Calculated properties

- InTlS$_2$ (I4/mcm, No. 140): PBEsol V/N 25.2 A^3/atom; vs observed: InTlS2 (P63/mmc): volume = 23.63 Å³/atom (diffraction)
- BaTiTa$_2$O$_8$ (C2/m, No. 12): PBEsol V/N 16.5 A^3/atom
- Ti3Fe6In2Ga (Immm): r2SCAN (remark: doubtful) V/N 14.5 A^3/atom
- BaSrSb2O4Cl2 (Amm2): TM V/N 19.5 A^3/atom